Simulation summary

When CsOs2O6 in Fd-3m is calculated with HSE06, corrected for spin-orbit coupling, the ΔH<sub>f</sub> is -1.12 eV atom⁻¹.
We ran revTPSS on PdTe2 in P-3m1 and found that its ΔH<sub>f</sub> is -0.32 eV atom⁻¹. Experiment gives PdTe2 (P-3m1) a formation enthalpy of -75.75 kJ/mol, or -0.2617 eV/atom (298.15 K, solution calorimetry).
We ran rVV10 on KSbSe2 in P-1 and found that its calculated band-gap energy is 1.16 eV.
When monoclinic SrMgF<sub>4</sub> (strontium magnesium tetrafluoride) in P2<sub>1</sub>, monoclinic is calculated with r²SCAN0, the ΔH<sub>f</sub> is -4.11 eV atom⁻¹.
When α-dirhodium trioxide is calculated with hybrid DFT (HSE06), the a-axis length is 5.102 Å and the lattice parameter c is 13.846 Å. In the lab, it shows a = 5.11, c = 13.82 Å (corundum type).
When La3Ni in Pnma is calculated with revPBE+D3, the ΔH<sub>f</sub> is -0.14 eV atom⁻¹. Experimentally, it has a formation enthalpy of -52.1 kJ/mol.
When alpha-SrSiO3 in C2/c is calculated with hybrid DFT (HSE06), the ΔH<sub>f</sub> is -3.13 eV atom⁻¹. Experiment gives it a formation enthalpy of -389.8 kcal/mol (298 K).
When Ba<sub>6</sub>Ge<sub>25</sub> clathrate is calculated with PBE+D3, the longitudinal sound speed is 3.63 km s⁻¹, the transverse elastic wave velocity is 2.05 km s⁻¹ and the T<sub>Debye</sub> is 233 K. Measurements on Ba6Ge25 (P4132) find a Debye temperature of 255 K (clathrate type-IX).
When rhombohedral Na<sub>2</sub>Mg(CO<sub>3</sub>)<sub>2</sub> in R-3, rhombohedral is calculated with BEEF-vdW, the a-axis length is 4.997 Å and the lattice parameter c is 16.754 Å. Measurements on it find a = 4.939, c = 16.382 Å (single crystal, synchrotron single-crystal XRD).
When orthorhombic TmAu<sub>3</sub> in Pmmn, orthorhombic is calculated with DFT-PBEsol, the lattice constant b is 5.967 Å. In experiments on TmAu3 (Pmmn), a = 5.068, b = 6.03, c = 4.93 Å (diffraction, on the paper's own axes).
We ran vdW-DF3-opt2 on orthorhombic Os<sub>2</sub>Si<sub>3</sub> (osmium sesquisilicide) in Pbcn, orthorhombic and found that its ΔH<sub>f</sub> is -0.42 eV atom⁻¹. As measured, it has a formation enthalpy of -49.5 kcal/mol (298 K).
When CdI2-type germanium(II) iodide is calculated with HSEsol, the a-axis length is 4.205 Å and the lattice parameter c is 6.953 Å. Experiment gives GeI2 (P-3m1) a = 4.249, c = 6.833 Å (hexagonal, single crystal).
We ran PET-OMAD, harmonic, on a structure that the potential relaxed and DFT didn't on titanium aluminium carbide 312 MAX phase (remark: without LO-TO splitting) and found that its highest-frequency Γ mode without LO–TO splitting is 668 cm⁻¹. In the lab, it shows a highest zone-centre phonon of 658 cm⁻¹ (Raman scattering).
When B2 MgAg in Pm-3m is calculated with RPBE, the elastic modulus C<sub>33</sub> is 72.5 GPa, the elastic modulus C<sub>44</sub> is 44.4 GPa and the elastic modulus C<sub>66</sub> is 44.4 GPa. In experiments on it, the C44 is 48 GPa (B2, single crystal, 298 K).
When rhombohedral RbBO<sub>2</sub> (rubidium metaborate) in R-3c, rhombohedral is calculated with hybrid DFT (HSE06), the calculated minimum direct band gap is 5.57 eV.
When brown phase BaNd<sub>2</sub>CuO<sub>5</sub> is calculated with B3LYP, the ΔH<sub>f</sub> is -2.83 eV atom⁻¹.